Calculated properties

When Li4Mn3Cr(PO4)4 in Pm, No. 6 is calculated with DFT-HSE06, the atomic volume is 10.8 A^3/atom.

We ran r2SCAN+U on NiHf2O6 in P321, No. 150 and found that its atomic volume is 11.1 A^3/atom.

When Sr2FeAuS4 in Pm is calculated with DFT-r2SCAN, the atomic volume is 24.0 A^3/atom.

When AlPO4 in I41/amd, No. 141 is calculated with DFT-r2SCAN, the atomic volume is 8.8 A^3/atom. Experiment gives AlPO4 (P3121) a volume of 12.89 Å³/atom (diffraction).

We ran r2SCAN+rVV10 on Nb2Mn3Al in P63/mmc, No. 194 and found that its atomic volume is 14.6 A^3/atom.

When Li2CaB6Te2 in Cm is calculated with r2SCAN+rVV10, the atomic volume is 16.2 A^3/atom.

We ran r2SCAN+rVV10 on Cu3AlAs2 in P3m1, No. 156 and found that its atomic volume is 16.7 A^3/atom.

When ScZr2N3I2 in R3m, No. 160 is calculated with r2SCAN+rVV10, the atomic volume is 19.0 A^3/atom.

When Zn2GeN2 in P1, No. 1 is calculated with DFT-r2SCAN, the atomic volume is 12.3 A^3/atom.

When MgNi4S5 in P63/mmc, No. 194 is calculated with r2SCAN+rVV10, the atomic volume is 14.6 A^3/atom.

When MgMoF8 in P-3, No. 147 is calculated with HSE06+D3, the atomic volume is 13.3 A^3/atom.

We ran DFT-PBEsol on CaNiPd2 in P4/mmm, No. 123 and found that its atomic volume is 15.6 A^3/atom.

When InTe in Pnnm, No. 58 is calculated with r2SCAN+rVV10, the atomic volume is 31.6 A^3/atom. Measurements on InTe (Fm-3m) find a volume of 29.22 Å³/atom (diffraction).

When Ag2CdSiTe2Se2 in C2, No. 5 is calculated with r2SCAN+rVV10, the atomic volume is 27.9 A^3/atom.

When Cd5InSb2As3 in Cc is calculated with HSE06+D3, the atomic volume is 24.8 A^3/atom.

When Sr5GeP2 in P21/c, No. 14 is calculated with DFT-r2SCAN, the atomic volume is 33.1 A^3/atom.

We ran r2SCAN+U+rVV10 on BiCrGeO5 in Fmm2, No. 42 and found that its atomic volume is 13.5 A^3/atom.

When Mg2O(CN2) in C2/m, No. 12 is calculated with r2SCAN+rVV10, the atomic volume is 10.1 A^3/atom.

When Th3IrO4H4 in P4/mmm, No. 123 is calculated with r2SCAN+rVV10, the atomic volume is 12.0 A^3/atom.

We ran DFT-r2SCAN on Mg6As in P21/m, No. 11 and found that its atomic volume is 22.4 A^3/atom.

When La2CoTiAsN3 in P4/nmm is calculated with DFT-r2SCAN, the atomic volume is 15.6 A^3/atom.

We ran DFT-r2SCAN on Ga2RuO5 in P-1 and found that its atomic volume is 11.2 A^3/atom.

When Hf2TiNbGe2 in P-4m2, No. 115 is calculated with DFT-r2SCAN, the atomic volume is 17.9 A^3/atom.

We ran r2SCAN+rVV10 on RuSiO5 in C2/c and found that its atomic volume is 12.2 A^3/atom.